Q: What does r²SCAN give for AuCu4Y in F-43m, #216?
A: The ν_VRH is 0.365, the speed of sound (longitudinal, polycrystalline) is 4.239 km/s, the transverse wave speed c_T in a polycrystalline solid is 1.957 km/s and the Debye temperature from elastic wave velocities is 267.8 K.

Q: What does SevenNet-l3i5 (machine-learned potential) give for Al7Co3Ni2Pt2 in P2/m, #10 (shear strain of +1.5% between the [010] and [100] directions)?
A: The strain energy is 0.682 meV/atom and the shear stress σ_s is 1.151 GPa.

Q: What does LDA give for Ba2C3 in Pnnm (remark: doubtful: it includes the strain energy of another functional's geometry)?
A: The formation enthalpy is 0.04 eV atom⁻¹.

Task: estimate the rMS-RPBEl result for Co4RuW in F-43m, #216 (remark: doubtful).
Answer: atomic volume 11.8 A^3/atom

Task: estimate the PBEsol result for Cd2SeTe3Zn2 in Fmm2, #42 (ordered, space group C2).
Answer: atomic volume 29.4 A^3/atom

Task: estimate the r²SCAN result for La4As2SbBi in P2/m (+2.4% uniaxial strain along [100]).
Answer: calculated E_gap 0.00 eV

Q: What does r²SCAN give for Cu5SrTe6 in C2/m, #12?
A: The mean bond length between the Cu site and its 6 nearest neighbours is 2.913 angstrom.

Q: What does PBEsol+DMFT give for Ni3As2Te2 in C2/m?
A: The calculated E_gap is 0.00 eV.

Task: estimate the optPBE-vdW result for Na2PS4Tl in I-42m, #121.
Answer: atomic volume 25.5 A^3/atom

Task: estimate the BEEF-vdW result for Ni7Pt in P-6m2, #187.
Answer: net magnetic moment μ 0.59 Bohr magnetons per atom

Task: estimate the r²SCAN result for FeOP in P2_1/c, #14.
Answer: calculated E_gap 0.00 eV

Q: What does LDA give for Au2Cr in Pnma, #62 (remark: not the ground state)?
A: The calculated E_gap is 0.00 eV.

Task: estimate the PBEsol result for B4HgO7 in Cmcm, #63.
Answer: compression modulus 211 GPa

Q: What does SCAN give for MgPdPt4Sb in P4/mmm, #123 (+0.75% isotropic strain within the (001) plane)?
A: The electronic density of states near the Fermi level (within about 0.2 eV) is 0.379 states/eV per atom.

Task: estimate the optB88-vdW result for C14H20MnN2O10 in P-1.
Answer: atomic volume 8.7 A^3/atom
When C14H20MnN2O10 (P-1) is measured, the volume is 9.37 Å³/atom (295 K, diffraction).

Task: estimate the PET-OMAD-S (machine-learned potential) result for Sn2Ta in Fddd, #70.
Answer: atomic volume 21.8 A^3/atom
Measurements on Sn2Ta (Fddd) find a volume of 22.04 Å³/atom (diffraction).

Q: What does r²SCAN give for Hf2O8SiSn in P2/m, #10?
A: The directionally averaged hole effective mass (harmonic mean) is 1.880 m_0.

Task: estimate the PBEsol result for Se4SnTa2 in Imm2, #44 (+1.2% isotropic strain within the (100) plane).
Answer: electronic density of states near the Fermi level (within about 0.2 eV) 0.362 states/eV per atom, strain energy 2.240 meV/atom and average in-plane stress (tensile positive) 1.304 GPa

Q: What does OFR2 give for CoIr5 in Amm2, #38 (magnetic configuration: parallel)?
A: The calculated E_gap is 0.00 eV.

Q: What does PBEsol+D3(BJ) give for Ag2CaO4Sr in C2/m, #12 (remark: doubtful: it includes the strain energy of another functional's geometry)?
A: The ΔE vs. P-1 order is 18.88 meV/atom.

Q: What does SCAN give for Ir3Au in P4/mmm (remark: doubtful: it includes the strain energy of another functional's geometry)?
A: The ΔE relative to I4/mmm is -173.2 meV/atom.

Task: estimate the HSE06 result for CoHf6Se2 in P-62m, #189 (under uniaxial strain of +2.4% in the [1-100] direction, other dimensions fixed).
Answer: calculated E_gap 0.00 eV

Q: What does LDA give for CdFe2O4 in Imma?
A: The highest spin magnetic moment among all atomic sites is 3.584 Bohr magnetons.

Q: What does PBEsol give for RuSi2Ta2 in P4/mbm, #127?
A: The G_Hill is 132.4 GPa, the modulus of elasticity (Hill average) is 333.9 GPa, the elastic constant C11 is 418.9 GPa, the elastic constant C12 is 172.8 GPa, the elastic constant C13 is 146.4 GPa and the elastic constant C33 is 342.8 GPa.

Task: estimate the r2SCAN-L result for Cr3Pd4 in I4/mmm, #139 (remark: doubtful).
Answer: electronic density of states near the Fermi level (within about 0.2 eV) 1.400 states/eV per atom

Task: estimate the r2SCAN+D3(BJ) result for ZrTaSTe3 in P3m1 (-1.5% biaxial strain in the (0001) plane).
Answer: calculated E_gap 0.00 eV

Task: estimate the PBEsol result for Ir6NiRu in Cmmm, #65 (+1.2% isotropic strain within the (001) plane).
Answer: calculated E_gap 0.00 eV

Q: What does HSE06 give for tetragonal rutile O2Sn (-1.5% isotropic strain within the (100) plane)?
A: The calculated smallest direct gap is 3.120 eV, the directionally averaged hole effective mass (harmonic mean) is 1.416 m_0, the strain energy is 5.201 meV/atom and the average in-plane stress (tensile positive) is -4.573 GPa.
In the lab, unstrained O2Sn (P42/mnm) shows a band gap of 3.6 eV (bulk).

Q: What does HSE12 give for Hg4SSe3 in Cm, #8?
A: The calculated E_gap is 2.16 eV.

Task: estimate the r2SCAN+D3(BJ) result for C6H6F8O6 in C2/c (at 2 GPa) (remark: doubtful).
Answer: directionally averaged hole effective mass (harmonic mean) 1.941 m_0

Q: What does r²SCAN give for Mg2TlY3 in P-3m1, #164?
A: The atomic volume is 27.1 A^3/atom.

Q: What does Stillinger-Weber (force field) give for wurtzite HgTe in P63mc?
A: The G_Hill is 14.44 GPa, the modulus of elasticity (Hill average) is 38.89 GPa, the elastic constant C11 is 62.67 GPa, the elastic constant C12 is 33.65 GPa, the elastic constant C13 is 30.61 GPa and the elastic constant C33 is 65.71 GPa.
Experiment gives HgTe (F-43m) a shear modulus of 14.7 GPa and a Young's modulus of 39.4 GPa (290 K, Hill average from single-crystal stiffnesses).